DFT results

compound & space group & system & functional & remark & result & measured \\
\hline
Sn4Pt(001) surface & Ccce & 9.6-Å-thick slab & DFT (PBEsol) & - & average DOS within approximately ±0.2 eV of the Fermi level 0.554 states/eV per atom & - \\
Pd & Fm-3m & (001) surface, 9.8 Å film & DFT (PBE) & - & average DOS within approximately ±0.2 eV of the Fermi level 2.125 states/eV per atom & - \\
Ga3PAs2 & Imm2 & - & DFT (PBE) & doubtful: it includes the strain energy of another functional's geometry & E_f -0.35 eV per atom & - \\
cassiterite (tin dioxide) & - & (100) facet, 11.9-Å-thick slab & revPBE & doubtful: it includes the strain energy of another functional's geometry & surface energy σ 0.91 J/m² & - \\
tetragonal magnesium fluoride(100) surface & - & 9.3-Å-thick slab & DFT (PBEsol) & - & E_vac − E_VBM 9.52 eV & - \\
Sb2Se2Te & R-3m & - & SevenNet-l3i5+D3(BJ) (machine-learned potential) & - & E_f -0.21 eV per atom & - \\
NbTa2N3 & Pmm2 & neutral N vacancy (V_{N}) (site 2 of 4), 24-atom cell, chemical potentials of the pure elements & DFT (PBE) & doubtful: it includes the strain energy of another functional's geometry & defect formation enthalpy ΔH_f 3.49 eV & - \\
orthorhombic tungsten phosphide(100) surface & - & 11.5-Å-thick slab & DFT (PBE) & - & average DOS within approximately ±0.2 eV of the Fermi level 0.492 states/eV per atom & - \\
Ti4S2Te5Se & - & sheet & DFT-LDA & doubtful: the cell and its end members may not have kept one structure & E_mix (reference: Ti2SSe3 and Ti2STe3 sheets of the same type) -2.075 meV per atom & - \\
Cu2Sb-type manganese aluminum germanide & - & - & r2SCAN meta-GGA & - & net magnetization 0.74 μB/atom & net moment 0.567 μB/atom (extrapolated to 0 K, by magnetisation measurements, on a single crystal) \\
β-Ge3N4 & P63/m & (0001) surface, 6.2 Å film & HSE06@PBE & - & EA 4.65 eV & - \\
RuCuBaAs2 & I-4m2 & - & DFT (PBE) & - & lattice parameter along the a axis 4.142 Å; length of lattice vector c 12.68 Å & - \\